DFT results

1. cadmium diphosphide (CdP₂) (I4₁22), temperature: 300: Boltzmann equation in PET-MAD, on a structure that the potential relaxed and DFT didn't wave-like tunneling fraction of κL at 300 K from the Boltzmann transport equation with a machine learning potential 1.52 %, four-phonon scattering fraction for heat-carrying phonons at 300 K (BTE, MLIP) 7.9 %, MFP below which phonons contribute 50% of κ_lat at 300 K (ML potential, BTE) 83.0 nm, κ_lat (a axis, 300 K, MLIP-BTE) 3.98 W/mK, MLIP-based phonon thermal conductivity in the b direction at 300 K from Boltzmann transport theory 3.98 W/mK, MLIP-based BTE lattice thermal conductivity along c at 300 K 6.53 W/mK; vs experiment: CdP2 (P43212): thermal conductivity = 15 W/(m K) (single crystal, 300 K)
2. Zn₃Ga₂Ge₃N₈ (P4̄), temperature: 300: Boltzmann equation in PET-MAD, on a structure that the potential relaxed and DFT didn't wave-like tunneling fraction of κL at 300 K from the Boltzmann transport equation with a machine learning potential 0.48 %, four-phonon scattering fraction for heat-carrying phonons at 300 K (BTE, MLIP) 3.3 %, MFP below which phonons contribute 50% of κ_lat at 300 K (ML potential, BTE) 380.4 nm, κ_lat (a axis, 300 K, MLIP-BTE) 68.84 W/mK, MLIP-based phonon thermal conductivity in the b direction at 300 K from Boltzmann transport theory 68.84 W/mK, MLIP-based BTE lattice thermal conductivity along c at 300 K 67.16 W/mK
3. ZnWN₂ (zinc tungsten nitride) (P6₃mc), temperature: 300: Boltzmann equation in PET-MAD, on a structure that the potential relaxed and DFT didn't wave-like tunneling fraction of κL at 300 K from the Boltzmann transport equation with a machine learning potential 0.19 %, four-phonon scattering fraction for heat-carrying phonons at 300 K (BTE, MLIP) 9.8 %, MFP below which phonons contribute 50% of κ_lat at 300 K (ML potential, BTE) 73.2 nm, κ_lat (a axis, 300 K, MLIP-BTE) 53.05 W/mK, MLIP-based phonon thermal conductivity in the b direction at 300 K from Boltzmann transport theory 53.05 W/mK, MLIP-based BTE lattice thermal conductivity along c at 300 K 16.69 W/mK
4. Be₂SnGeAs₄ (I4̄), temperature: 300: Boltzmann equation in PET-MAD, on a structure that the potential relaxed and DFT didn't wave-like tunneling fraction of κL at 300 K from the Boltzmann transport equation with a machine learning potential 0.25 %, four-phonon scattering fraction for heat-carrying phonons at 300 K (BTE, MLIP) 5.6 %, MFP below which phonons contribute 50% of κ_lat at 300 K (ML potential, BTE) 256.7 nm, κ_lat (a axis, 300 K, MLIP-BTE) 29.34 W/mK, MLIP-based phonon thermal conductivity in the b direction at 300 K from Boltzmann transport theory 29.34 W/mK, MLIP-based BTE lattice thermal conductivity along c at 300 K 25.17 W/mK
5. KAuO2 (Pmmm), temperature: 300: Boltzmann equation in PET-MAD, on a structure that the potential relaxed and DFT didn't wave-like tunneling fraction of κL at 300 K from the Boltzmann transport equation with a machine learning potential 1.61 %, four-phonon scattering fraction for heat-carrying phonons at 300 K (BTE, MLIP) 16.8 %, MFP below which phonons contribute 50% of κ_lat at 300 K (ML potential, BTE) 19.1 nm, κ_lat (a axis, 300 K, MLIP-BTE) 2.28 W/mK, MLIP-based phonon thermal conductivity in the b direction at 300 K from Boltzmann transport theory 2.70 W/mK, MLIP-based BTE lattice thermal conductivity along c at 300 K 26.58 W/mK
6. Mg2NbO2F3 (Pmn21), temperature: 300: Boltzmann equation in PET-MAD, on a structure that the potential relaxed and DFT didn't wave-like tunneling fraction of κL at 300 K from the Boltzmann transport equation with a machine learning potential 2.83 %, four-phonon scattering fraction for heat-carrying phonons at 300 K (BTE, MLIP) 5.4 %, MFP below which phonons contribute 50% of κ_lat at 300 K (ML potential, BTE) 23.9 nm, κ_lat (a axis, 300 K, MLIP-BTE) 21.57 W/mK, MLIP-based phonon thermal conductivity in the b direction at 300 K from Boltzmann transport theory 2.60 W/mK, MLIP-based BTE lattice thermal conductivity along c at 300 K 10.13 W/mK
7. MgAl₂C₂ (magnesium aluminum carbide) (P3̄m1), temperature: 300: Boltzmann equation in PET-MAD, on a structure that the potential relaxed and DFT didn't wave-like tunneling fraction of κL at 300 K from the Boltzmann transport equation with a machine learning potential 1.92 %, four-phonon scattering fraction for heat-carrying phonons at 300 K (BTE, MLIP) 7.7 %, MFP below which phonons contribute 50% of κ_lat at 300 K (ML potential, BTE) 30.4 nm, κ_lat (a axis, 300 K, MLIP-BTE) 22.37 W/mK, MLIP-based phonon thermal conductivity in the b direction at 300 K from Boltzmann transport theory 22.37 W/mK, MLIP-based BTE lattice thermal conductivity along c at 300 K 16.78 W/mK
8. Ag2InGaTe4 (I-4), temperature: 300: Boltzmann equation in PET-MAD, on a structure that the potential relaxed and DFT didn't wave-like tunneling fraction of κL at 300 K from the Boltzmann transport equation with a machine learning potential 4.00 %, four-phonon scattering fraction for heat-carrying phonons at 300 K (BTE, MLIP) 22.0 %, MFP below which phonons contribute 50% of κ_lat at 300 K (ML potential, BTE) 117.5 nm, κ_lat (a axis, 300 K, MLIP-BTE) 2.06 W/mK, MLIP-based phonon thermal conductivity in the b direction at 300 K from Boltzmann transport theory 2.06 W/mK, MLIP-based BTE lattice thermal conductivity along c at 300 K 1.89 W/mK
9. AgCuO₂ (silver copper oxide) (I4₁/a), temperature: 300: Boltzmann equation in PET-MAD, on a structure that the potential relaxed and DFT didn't wave-like tunneling fraction of κL at 300 K from the Boltzmann transport equation with a machine learning potential 8.12 %, four-phonon scattering fraction for heat-carrying phonons at 300 K (BTE, MLIP) 10.2 %, MFP below which phonons contribute 50% of κ_lat at 300 K (ML potential, BTE) 6.8 nm
10. tetragonal rutile tin(IV) oxide, temperature: 300: Boltzmann equation in PET-MAD, on a structure that the potential relaxed and DFT didn't wave-like tunneling fraction of κL at 300 K from the Boltzmann transport equation with a machine learning potential 0.38 %, four-phonon scattering fraction for heat-carrying phonons at 300 K (BTE, MLIP) 4.7 %, MFP below which phonons contribute 50% of κ_lat at 300 K (ML potential, BTE) 66.8 nm, κ_lat (a axis, 300 K, MLIP-BTE) 37.42 W/mK, MLIP-based phonon thermal conductivity in the b direction at 300 K from Boltzmann transport theory 37.42 W/mK, MLIP-based BTE lattice thermal conductivity along c at 300 K 59.20 W/mK; vs experiment: thermal conductivity = 55 W/(m K) (rutile, in the basal plane), thermal conductivity = 98 W/(m K) (along c, 300 K)
11. K4GeTe4 (P-43n), temperature: 300: Boltzmann equation in PET-MAD, on a structure that the potential relaxed and DFT didn't wave-like tunneling fraction of κL at 300 K from the Boltzmann transport equation with a machine learning potential 33.68 %, four-phonon scattering fraction for heat-carrying phonons at 300 K (BTE, MLIP) 8.0 %, MFP below which phonons contribute 50% of κ_lat at 300 K (ML potential, BTE) 18.3 nm, κ_lat (a axis, 300 K, MLIP-BTE) 0.45 W/mK, MLIP-based phonon thermal conductivity in the b direction at 300 K from Boltzmann transport theory 0.45 W/mK, MLIP-based BTE lattice thermal conductivity along c at 300 K 0.45 W/mK
12. KLaTe₂ (potassium lanthanum telluride) (R3̄m), temperature: 300: Boltzmann equation in PET-MAD, on a structure that the potential relaxed and DFT didn't wave-like tunneling fraction of κL at 300 K from the Boltzmann transport equation with a machine learning potential 2.88 %, four-phonon scattering fraction for heat-carrying phonons at 300 K (BTE, MLIP) 15.7 %, MFP below which phonons contribute 50% of κ_lat at 300 K (ML potential, BTE) 19.4 nm, κ_lat (a axis, 300 K, MLIP-BTE) 2.87 W/mK, MLIP-based phonon thermal conductivity in the b direction at 300 K from Boltzmann transport theory 2.87 W/mK, MLIP-based BTE lattice thermal conductivity along c at 300 K 1.41 W/mK